formula  space group  case  method  result  experimental value
K4NaCl5  I4/mmm  at 4 GPa  r²SCAN+rVV10  calculated E<sub>g</sub>^dir 6.012 eV  -
RuNiAl2  P4/mmm  -  PBEsol  unit cell dimension a 2.971 Å; cell length c 5.676 Å; mass density 7.082 g/cm3; mean nearest-neighbour distance 2.534 Å; minimum first-shell coordination distance d<sub>min</sub> of Ru 2.538 Å; maximum distance from Ru to its first-shell neighbors 2.971 Å  -
Mn2AsBr  P3m1  external pressure of 2 GPa  rVV10  unit cell dimension a 3.890 Å; cell length c 6.640 Å; mass density 5.052 g/cm3; mean nearest-neighbour distance 2.476 Å; minimum first-shell coordination distance d<sub>min</sub> of Mn 2.420 Å; maximum distance from Mn to its first-shell neighbors 2.754 Å  -
PdO<sub>8</sub>ICl  R3, rhombohedral  -  LDA  cell volume per atom 13.3 Å^3/atom  -
Cd<sub>2</sub>HgF<sub>6</sub>  P-3m1, trigonal  (0001) in-plane biaxial strain of +3%  PBEsol  electron effective mass m* 0.37 m_0  -
La<sub>2</sub>TiRuO<sub>6</sub>  P4/mmm, tetragonal  -  SevenNet-l3i5 (machine-learned potential)  cell volume per atom 12.6 Å^3/atom  -
RbLaO<sub>2</sub>  R-3m, rhombohedral  -  PET-OMat-S (machine-learned potential)  cell volume per atom 20.2 Å^3/atom  volume 19.82 Å³/atom (diffraction)
wurtzite carborundum  -  -  GW (G0W0 from PBEsol)  calculated E<sub>g</sub>^dir 4.953 eV  SiC (3C, F-43m): smallest direct gap 6.0 eV (298 K)